Calculated properties

| Crystal | Symmetry | System | Method | Result | experiment |
|---|---|---|---|---|---|
| orthorhombic S5Ta2 | Cmmm | - | DFT (PBEsol) | electronic density of states near the Fermi level (within about 0.2 eV) 0.530 states/eV per atom | - |
| orthorhombic Au2BrI | Amm2 | (010)-plane biaxial strain: -2% | PBE+D3(BJ) | longest I–X distance (X = first-shell neighbor) 2.656 Å; ε_zz (z normal to the (010) plane) 0.685 % | - |
| cubic gallium phosphide | - | - | GFN1-xTB (tight binding) | volume per atom 23 A^3/atom | volume = 20.24 Å³/atom (diffraction) |
| trigonal C2K2Pt | P-3m1 | - | PW91 | CBM effective mass 0.27 m_e | - |